WMoO6, sheet, -0.75% biaxial strain in its plane | HSE03 (remark: doubtful) | electron affinity 7.16 eV
hexagonal Bi1 Br3 (P6₃22), under biaxial strain of -1.5% in the (0001) plane | r2SCAN+D3(BJ) | strain perpendicular to the (0001) plane 1.653 %
wurtzite AlSb, applied [11̄00]–[0001] shear of +3% | GGA-PBEsol | mean nearest-neighbor separation 2.663 Å | shortest bond length from Sb to its first coordination sphere 2.661 Å | maximum distance from Sb to its first-shell neighbors 2.678 Å
Sr2HfTiO6 (Fm-3m), +1.6% biaxial strain in the (111) plane | MACE-MPA-0 (machine-learned potential) | volume 13.5 Å^3/atom
trigonal Al3 N1 P2 (P3m1) | HSE | calculated min. direct gap 0.844 eV
TaBGe2 (P3m1) | GGA-PBEsol | calculated band gap Eg 0.00 eV
monoclinic O6 Ru1 Sn1 Sr2 (C2/m) | GGA-PBEsol | magnetic moment 0.20 μ_B/atom
Ru4IrCu3Al6 (Amm2), +0.5% biaxial strain in the (001) plane | r²SCAN | volume 13.2 Å^3/atom
Sr2HfSnO6 (P4/m), +1% biaxial strain in the (001) plane | GGA-PBEsol | volume 13.6 Å^3/atom
ZrO2 (P42/nmc) | LDA | volume 10.8 Å^3/atom [experimental value: volume 11.16 Å³/atom (diffraction)]
smithsonite (ZnCO₃) (R3̄c), at a pressure of 15 GPa | optB88-vdW | hole conductivity effective mass (directional harmonic mean) 1.631 m₀
cubic Na1 Nd1 O6 Zr2 (Fm3̄m) | LAK | volume 14.3 Å^3/atom
monoclinic O6 Pb1 Sn1 Sr2 (C2/m) | GGA-PBE | ⟨d⟩ from the Pb site to its 6 NNs 2.204 Å
orthorhombic Si8 Ta1 W3 (Pmmm) | GGA-PBE | mean density of states in a window of roughly ±0.4 eV centred on EF 0.214 states/eV per atom
orthorhombic Re1 Se8 W3 (Pmm2) | rev-vdW-DF2 | volume 20.9 Å^3/atom
trigonal C1 Nb1 O1 W1 (P3m1) | GGA-PBEsol | volume 12.5 Å^3/atom